Within LDA+U, the (100) surface of Th2S3-type Ti2O3 in Pnma (7.8 Å film) is found to have a calculated band gap of 0.00 eV. When bulk Ti2O3 (corundum, R-3c) is measured, the band gap is 0.2 eV (optical conductivity).
The (010) facet of ordered Mg0.5Zn0.5O in Pmc2_1 (film thickness 11.2 Å) was studied in r²SCAN, where its calculated band gap equals 2.21 eV. When Mg0.5Zn0.5O (alloy) is measured, the band gap is 4.5 eV (film).
BiBr2Cl2Li in Cmmm was studied in PBEsol+D3(BJ), where its calculated band gap equals 2.51 eV.
Within PBE, BiNaTe2 in R-3m is found to have a calculated band gap of 1.03 eV.